Simulation summary

- rutile RuO₂: DFT-LDA V/N 10.0 Å³/atom; vs experiment: volume 10.46 Å³/atom (diffraction)
- MnFe₂ (Cmcm): r²SCAN V/N 10.0 Å³/atom
- TaBAsO (P4/nmm): r²SCAN V/N 13.3 Å³/atom
- Ga₂CrTeO₈ (Cmmm), under biaxial strain of -1.2% in the (001) plane: r²SCAN maximum local spin moment 2.111 μ_B, mean in-plane stress σ∥ (positive = tensile) -4.936 GPa